Simulation summary

At the HSE06 level, Mg$_{5}$S$_{4}$Te (I-4m2) shows a calculated band gap E$_{g}$ of 2.57 eV.
According to HSE06@PBE, the (001) surface plane of monoclinic silver carbonate (4.9-Å-thick slab) has a calculated band gap E$_{g}$ of 2.90 eV. Experimentally, bulk Ag2CO3 (monoclinic, P21/m) has a band gap of 2.5 eV.
According to LDA, the (11-20) surface plane of Cd$_{2}$SSe (R-3m) (7.9-Å-thick slab) (remark: doubtful: the gap is so narrow that the bands may be crossed or inverted) has a calculated band gap E$_{g}$ of 0.11 eV.
According to HSE06, AlBCO (P3m1) has a calculated band gap E$_{g}$ of 2.36 eV.
At the PBE level, the (010) surface of TiNbMo2 (Imm2) (4.4 Å film) shows a calculated band gap E$_{g}$ of 0.00 eV.
At the r2SCAN level, the (110) surface plane of cubic aluminum antimonide (10.9-Å-thick slab) shows a calculated band gap E$_{g}$ of 0.72 eV. Experiment gives bulk AlSb (zincblende, F-43m) a band gap of 1.6 eV (0 K).
At the rev-vdW-DF2 level, a sheet of tantalum nickel sulfide (Cmcm) (2-layer slab) shows a calculated band gap E$_{g}$ of 0.00 eV. In experiments on bulk Ta2NiS5 (Cmcm), the band gap is 0.3 eV (single crystal, 15 K, electronic Raman scattering).
At the HSE06 level, the (11-20) surface of Ga5PAs4 (R3m) (8.1 Å film) shows a calculated band gap E$_{g}$ of 1.74 eV. As measured, bulk GaP0.2As0.8 (alloy, F-43m) has a band gap of 1.65 eV (300 K, direct, electroreflectance).
At the PBEsol level, a (100) film of CoPd (about 8 Å thick ({110} on the underlying cubic axes), with Ir for the outermost Pd) shows a calculated band gap E$_{g}$ of 0.00 eV.
At the r2SCAN level, TiBiO$_{3}$ (P4mm) shows a calculated band gap E$_{g}$ of 0.00 eV.
According to HSE06, the (110) surface plane of rock-salt barium sulfide (15.7-Å-thick slab) has a calculated band gap E$_{g}$ of 2.55 eV. Experiment gives bulk BaS (NaCl structure, Fm-3m) a band gap of 3.81 eV (2 K, indirect, X-Gamma).
At the PW91 level, Mo$_{3}$WTe$_{2}$S$_{6}$ (Pm) shows a calculated band gap E$_{g}$ of 0.79 eV.
According to HSE06@PBE, a sheet of AlGaTe$_{2}$ has a calculated band gap E$_{g}$ of 2.42 eV.
At the revTPSS level, the (100) surface of Ga2AlAsSb2 (Imm2) (8.6 Å film) shows a calculated band gap E$_{g}$ of 0.56 eV.
At the PBE level, the (110) surface plane of fcc gold (11.4-Å-thick slab) shows a calculated band gap E$_{g}$ of 0.00 eV. When bulk Au (Fm-3m) is measured, the band gap is 0 eV (a metal, no gap).
At the PBEsol level, LiNa$_{3}$H$_{8}$N$_{4}$ (C2) shows a calculated band gap E$_{g}$ of 2.04 eV.
According to PBE, the (100) surface of LaPd2Ge2 (I4/mmm) (6.6 Å film) has a calculated band gap E$_{g}$ of 0.00 eV. Experimentally, bulk LaPd2Ge2 (I4/mmm) has a band gap of 0 eV (a metal, no gap).
At the PBE0@PBE level, the (001) surface plane of stolzite (lead tungstate) (6.0-Å-thick slab) shows a calculated band gap E$_{g}$ of 4.72 eV. When bulk PbWO4 (I41/a) is measured, the optical gap is 4.3 eV (exciton peak from polarized reflectivity).
At the HSE06 level, zinc-blende ZnO shows a calculated band gap E$_{g}$ of 2.28 eV. In experiments on it, the band gap is 3.27 eV (zinc blende).
At the WC level, zinc-blende SiGe shows a calculated band gap E$_{g}$ of 0.56 eV. Experiment gives Si0.5Ge0.5 (alloy, amorphous) an optical gap of 1.45 eV (film, hydrogenated a-Si,Ge:H, about 50 at.% Ge, glow discharge, Tauc plot).
According to HSE06, a sheet of Bi$_{2}$Te$_{2}$Se has a calculated band gap E$_{g}$ of 1.49 eV.
At the HSEsol level, Al$_{2}$GaInSb$_{4}$ (Cm) shows a calculated band gap E$_{g}$ of 0.59 eV.
According to HSE06@PBE, the (11-20) surface plane of AlGaB$_{2}$N$_{4}$ (P3m1) (5.8-Å-thick slab) has a calculated band gap E$_{g}$ of 3.23 eV.
At the PBEsol level, AgScS$_{2}$ (R3m) shows a calculated band gap E$_{g}$ of 1.00 eV.
At the PBEsol level, BiSnSbTe$_{4}$ (R3m) shows a calculated band gap E$_{g}$ of 0.20 eV.
At the PBE+D3 level, the (111) surface plane of diamond-cubic germanium (Fd-3m) (d$_{slab}$ = 16.3 Å, hydrogen termination) shows a calculated band gap E$_{g}$ of 0.19 eV.
At the PBEsol level, MoHfO$_{5}$ (Pm) shows a calculated band gap E$_{g}$ of 0.61 eV.
According to HSE06@PBE, a sheet of In2SeS (R3m) (4 layers) has a calculated band gap E$_{g}$ of 1.36 eV.
At the r2SCAN level, the (0001) surface plane of Co$_{2}$Mn (P-3m1) (11.8-Å-thick slab) (remark: doubtful) shows a calculated band gap E$_{g}$ of 0.00 eV.
According to HSE06@PBE, the (11-20) surface plane of Cd$_{2}$SeTe (P3m1) (6.7-Å-thick slab) has a calculated band gap E$_{g}$ of 2.46 eV.
At the PBE+U level, lithium titanium silicate (P4/nmm) shows a calculated band gap E$_{g}$ of 3.65 eV.
At the HSE06 level, the gold chromium sulfide AuCrS2 (R-3m, No. 166) shows a calculated band gap E$_{g}$ of 1.70 eV.